DFT results

compound & space group & system & theory & remark & result & experiment \\
\hline
ZnMgO$_{2}$ & P-4m2 & - & HSE06@PBE & - & computed VBM–CBM gap 3.74 eV & Mg0.5Zn0.5O (alloy): band gap 4.5 eV (film, metastable solid solution) \\
Au$_{2}$ZnSnS$_{3}$Se & P1 & - & PET-MAD-S 1.6 (machine-learned potential) & - & formation energy from the elements -0.35 eV per atom & - \\
In2Al3GaP6 & P1 & - & r2SCAN+D3(BJ)-ATM & doubtful: it includes the strain energy of another functional's geometry & formation energy from the elements -0.57 eV per atom & - \\
AlInTi$_{2}$ & P4/mmm & - & DFT-PBEsol & without LO-TO splitting & top zone-centre optical mode 326 cm⁻¹ & - \\
Ba4Mg2Sb3As & Cm & - & r2SCAN+D4 & - & m$_{h}$* (harmonic average over directions) 0.412 m_e & - \\
Pd$_{10}$NbTa & C2/m & - & DFT-HSE06 & - & formation energy from the elements -0.50 eV per atom & - \\
Ta$_{2}$Nb$_{2}$TiN$_{5}$ & P3m1 & constrained to the TiNb$_{2}$Mo$_{2}$N$_{5}$ lattice & DFT-r2SCAN & - & ρ(300 K) 41.3 μΩ cm & - \\
CrB-type scandium monosilicide & - & at 5 GPa & DFT-PBEsol & - & density of electronic states g(E) within roughly 0.2 eV on either side of the Fermi level 0.504 states/eV per atom; average band velocity magnitude at E$_{F}$ 4.401 10⁵ m/s & - \\
InIr$_{2}$Sc & Fm-3m & - & PET-OMAD-S (machine-learned potential) & without LO-TO splitting & top zone-centre optical mode 253 cm⁻¹ & - \\
K$_{3}$TeH & Pm-3m & - & DFT-r2SCAN & - & calculated density 2.684 g/cm³; ⟨d$_{NN}$⟩ 2.890 Å; a-axis lattice constant 5.338 Å; K-site bond length averaged over the 2 nearest neighbours 2.669 Å & a = 5.359 Å (powder X-ray diffraction) \\
Zn2Ge2P2SbAs & P1 & - & MACE-MPA-0+D3(BJ) (machine-learned potential) & without LO-TO splitting & top zone-centre optical mode 350 cm⁻¹ & - \\
Ga$_{2}$SbBi & I-42d & - & DFT-PBEsol & - & volume per atom 30.1 Å^3/atom & - \\
GaPtTa & P6$_{3}$/mmc & - & DFT-r2SCAN & - & volume per atom 15.7 Å^3/atom & - \\
Mg2Rh6C & Fm-3m & - & rev-vdW-DF2 & - & formation energy from the elements -0.22 eV per atom & - \\
HgCd$_{2}$MgSSe$_{3}$ & Pm & - & DFT-PBEsol & - & average electron effective mass 0.06 m_e & - \\
Pb4S2SeTe & I-4m2 & at 1.5 GPa & HISS & - & computed lowest direct band-gap energy E$_{dir}$ 0.478 eV & - \\
Ag$_{3}$Pd & P6$_{3}$/mmc & - & DFT (LDA) & - & density of electronic states g(E) within roughly 0.2 eV on either side of the Fermi level 0.281 states/eV per atom & - \\
InPt & P6$_{3}$/mmc & - & DFT-PBEsol & - & density of electronic states g(E) within roughly 0.2 eV on either side of the Fermi level 0.331 states/eV per atom; average band velocity magnitude at E$_{F}$ 8.744 10⁵ m/s; directionally averaged bare plasma frequency 6.628 eV; in-plane Drude plasma frequency 7.275 eV; Drude plasma energy ħω_p along the c axis 5.092 eV; orientation-averaged ρλ product 12.40 10⁻¹⁶ Ω m² & - \\
TlKI$_{2}$ & R3m & - & TASK & - & computed lowest direct band-gap energy E$_{dir}$ 4.946 eV & - \\
WTiNaKN$_{4}$ & I-4 & - & MACE-MPA-0 (machine-learned potential) & - & K$_{0}$ 42 GPa & - \\
CuAgHgSnSe2Te2 & C2 & +0.8% biaxial strain in the (010) plane & DFT-HSE06 & - & E(ε) − E(0) 0.572 meV per atom; average in-plane stress (σ$_{xx}$ + σ$_{yy}$)/2 (tensile > 0) 0.392 GPa & - \\
Al2 S1 Se1 Te1 & Cc & - & WC & - & m$_{h}$* (harmonic average over directions) 0.612 m_e & - \\
Hf2GeN & P63/mmc & -1.2% biaxial strain in the (0001) plane & DFT-HSE06 & - & lowest zone-center optical phonon frequency (negative if imaginary) 63.68 cm⁻¹ & - \\
Al$_{4}$AgCu$_{3}$Ta$_{4}$ & P2/m & - & DFT-PBEsol & - & density of electronic states g(E) within roughly 0.4 eV on either side of the Fermi level 0.579 states/eV per atom; Voigt–Reuss–Hill shear modulus 107.9 GPa; E$_{VRH}$ 269.8 GPa; maximum zone-centre phonon frequency ω$_{max}$ of the modelled cell 503.0 cm⁻¹; ΔE$_{mix}$ vs. Imma TaCuAl and Imma TaAgAl 5.145 meV per atom; ν$_{VRH}$ 0.250 & - \\